First-principles data

With PET-OMat-S (machine-learned potential), we obtain for tetragonal intermetallic Fe8Ag (space group I4/mmm) (-1.2% biaxial strain in the (001) plane) a mean atomic volume of 12.3 Å3/atom. With DFT (PBEsol), we obtain for tetragonal Ag2CuSiTe4 (space group I-42m) a heat of formation of -0.03 eV atom⁻¹. With MN15, we obtain for monoclinic Te2SeSO8 (space group Cm) (-0.5% uniaxial strain along [010]) a theoretical lowest direct bandgap of 6.319 eV. With hybrid DFT (HSE06), we obtain for rhombohedral Mg2Hg2SSe3 (space group R3m) (-1.5% uniaxial strain along [1-100]) a unit cell dimension a of 4.206 Å, a unit-cell parameter c of 41.57 Å, a ρ of 5.561 g/cm^3, a mean nearest-neighbour (NN) spacing of 2.562 Å, a shortest bond length from Se to its first coordination sphere of 2.570 Å and a distance from Se to its farthest first-shell neighbor of 2.667 Å. With DFT (LDA), we obtain for MoTlOF2 (space group P4/mmm) (remark: doubtful) a net magnetization of 0.00 μB/atom. Calculations on trigonal TaPt2SSe5 (space group P3m1) with hybrid DFT (HSE06) (remark: doubtful: it includes the strain energy of another functional's geometry) yield a heat of formation of -0.56 eV atom⁻¹. Calculations on tetragonal Ba3Hf2S7 (barium hafnium sulfide) (space group I4/mmm) with DFT (PBEsol) yield a harmonic mean of the directional hole effective masses of 0.757 m₀. With HSE06+D3, we obtain for monoclinic C10H2I2O2S2 (space group C2/c) a theoretical band-gap energy of 1.69 eV. With WC, we obtain for monoclinic Sr2CoIn2O6 (strontium cobalt indium oxide) (space group C2/m) a net magnetization of 0.28 μB/atom. With DFT (r2SCAN), we obtain for hexagonal intermetallic BaRh3Sn2 (space group P6/mmm) (-2% biaxial strain in the (11-20) plane) a strain component in the direction normal to (11-20) of 1.843 %. With hybrid DFT (HSE06), we obtain for tetragonal intermetallic Zr4Pd5In (space group P4/mmm) a theoretical band-gap energy of 0.00 eV. Calculations on monoclinic CsSbH (space group C2/m) with PET-MAD-S 1.6 (machine-learned potential) yield a mean atomic volume of 35.5 Å3/atom. Calculations on hexagonal BaPdO3 (barium palladium oxide) (space group P63/mmc) with MACE-MPA-0 (machine-learned potential) yield a mean atomic volume of 15.4 Å3/atom. Calculations on monoclinic TaSi2 (tantalum silicide) (space group C2/m) with DFT (r2SCAN) yield a mean atomic volume of 16.3 Å3/atom. In experiments on TaSi2 (P6422), the volume is 14.47 Å³/atom (diffraction). Calculations on chalcopyrite AgInSe2 (space group I-42d) (+2.4% uniaxial strain along [001], other dimensions held) with DFT (r2SCAN) yield a median optical transition energy E_med of 3.977 eV, an energy relative to the unstrained structure of 2.868 meV/atom and an axial stress under uniaxial loading (tensile positive) of 1.408 GPa. Calculations on tetragonal In2B3N5 (space group I-4m2) (at 4 GPa) with LAK yield an effective mass of electrons of 0.26 m₀. Calculations on cubic Mn3Si (manganese silicide) (space group Pm-3n) (at 2 GPa) with DFT (r2SCAN) (remark: doubtful) yield a mean atomic volume of 11.2 Å3/atom. Experiment gives Mn3Si (Fm-3m) at ambient pressure a volume of 11.67 Å³/atom (diffraction). With MS1, we obtain for Ti4MoCu3 (space group P4/mmm) a DOS within ~0.2 eV of E_F of 0.794 states/eV per atom, a spin polarization near E_F of 2.47 % and a largest local spin magnetic moment μ_spin of 0.755 Bohr magnetons. With hybrid DFT (HSE06), we obtain for hexagonal LaCuGe (lanthanum copper germanide) (space group P-6m2) (+0.75% biaxial strain in the (0001) plane) a theoretical band-gap energy of 0.00 eV. Calculations on trigonal Sr3NbFe2O9 (strontium niobium iron oxide) (space group P-3m1) with hybrid DFT (HSE06) (remark: doubtful: differences from other cells or methods may come from unequal k-meshes, smearings or other settings) yield a largest local spin magnetic moment μ_spin of 3.869 Bohr magnetons. With DFT (PBEsol), we obtain for trigonal Hg2MgSSe2 (space group P-3m1) (on the lattice of Cd2MgSSe2) a theoretical band-gap energy of 0.00 eV. Calculations on rhombohedral Sc2InSe (scandium indium selenide) (space group R-3m) with PET-OMat-S (machine-learned potential) yield a heat of formation of -0.98 eV atom⁻¹. With GAM, we obtain for cubic intermetallic NbMo4Co (space group F-43m) (remark: not the ground state) a DOS within ~0.2 eV of E_F of 1.353 states/eV per atom, a spin polarization near E_F of -47.77 % and a largest local spin magnetic moment μ_spin of 2.199 Bohr magnetons. Calculations on orthorhombic YbCl2 (ytterbium chloride) (space group Pnnm) (on the lattice of YbBr2) with DFT (PBEsol) yield a bulk modulus B of 17 GPa.